[HSE06@PBE] SiGe in Pmma, (100) surface, 5.9 Å film, hydrogen-capped: calculated band gap Eg = 2.19 eV [measured: Si0.5Ge0.5 (alloy, amorphous): optical gap = 1.43 eV (film, hydrogenated a-Si,Ge:H, about 50 at.% Ge, magnetron sputtered, Tauc plot)]
[HSE06] beta-Sn3N4 in P63/m, (0001) surface, 8.6 Å film: calculated band gap Eg = 1.05 eV [measured: bulk Sn3N4 (Fd-3m): band gap = 1.6 eV (powder, soft X-ray absorption and emission spectroscopy)]
[HSEsol] Sc4SeTe5, freestanding sheet: calculated band gap Eg = 0.95 eV
[BLYP] hexagonal WO3 in P6/mmm: calculated band gap Eg = 0.48 eV [measured: WO3 (P6/mmm): band gap = 2.81 eV (nanostructure, UV-vis diffuse reflectance)]
[HSE06@PBE] AlGa2Sb3 in Imm2: calculated band gap Eg = 1.14 eV
[HSE06@PBE] In3Al3P5As in P1: calculated band gap Eg = 1.97 eV
[r2SCAN+rVV10] zinc-blende AlAs in F-43m, (110) surface, 12.2 Å film: calculated band gap Eg = 1.33 eV [measured: bulk AlAs (F-43m): band gap = 2.17 eV (300 K, indirect)]
[HSE06] InAl2GaO6 in R3: calculated band gap Eg = 4.96 eV
[HSE06@PBE] KO in P-62m: calculated band gap Eg = 4.03 eV
[PBEsol] Co6FePt in Fm-3m: calculated band gap Eg = 0.00 eV
[HSEsol] ZnHg2SeTe2(1 0 0) surface in Imm2, t_film = 6.6 Å: calculated band gap Eg = 1.47 eV
[PBEsol] Ru2RhCo2 in R3m: calculated band gap Eg = 0.00 eV
[r²SCAN] monoclinic InSe in C2/m, sheet, 4 layers: calculated band gap Eg = 1.67 eV [measured: InSe (R3m): band gap = 1.47 eV (nanostructure, 5 layers, 300 K, Photoluminescence)]
[HSE06@PBE] Ga2PAs(11-20) surface in P3m1, t_film = 3.9 Å: calculated band gap Eg = 2.57 eV [measured: bulk Ga2PAs (alloy, F-43m): band gap = 2.0 eV (300 K)]
[PW91] LuScSbBi(11-20) surface in R3m, t_film = 8.6 Å: calculated band gap Eg = 0.00 eV
[GFN1-xTB (tight binding)] Si8GeC5Sn2 in P3m1: calculated band gap Eg = 0.00 eV
[HSE06@PBE] Au3AsS3 in R3c: calculated band gap Eg = 1.92 eV
[PBE+D3(BJ)] MgZnSe2 in P3m1, (11-20) surface, 10.4 Å film: calculated band gap Eg = 2.30 eV
[PBEsol] SnFe3(1 1 0) surface in Fm-3m, t_film = 4.2 Å: calculated band gap Eg = 0.00 eV
[HSE06@PBE] otavite (CdCO3) in R-3c: calculated band gap Eg = 4.37 eV
[r²SCAN] rocksalt PbTe(0 0 1) surface, t_film = 12.9 Å: calculated band gap Eg = 1.32 eV [measured: bulk PbTe (rock-salt, Fm-3m): band gap = 0.3 eV]
[HSE06@PBE] GaNbO4 in Cmmm, (010) surface, 13.4 Å film: calculated band gap Eg = 3.83 eV
[HSE06@PBE] MoSSe in P63mc, freestanding sheet, thickness of 3 layers: calculated band gap Eg = 0.75 eV [measured: MoSSe (P3m1): band gap = 1.96 eV (film, 1 layer, 13 K, scanning tunnelling spectroscopy)]
[PBE] InCuSSe(11-20) surface in P3m1, t_film = 8.0 Å: calculated band gap Eg = 0.58 eV [measured: bulk InCuSSe (alloy, I-42d): band gap = 1.2 eV]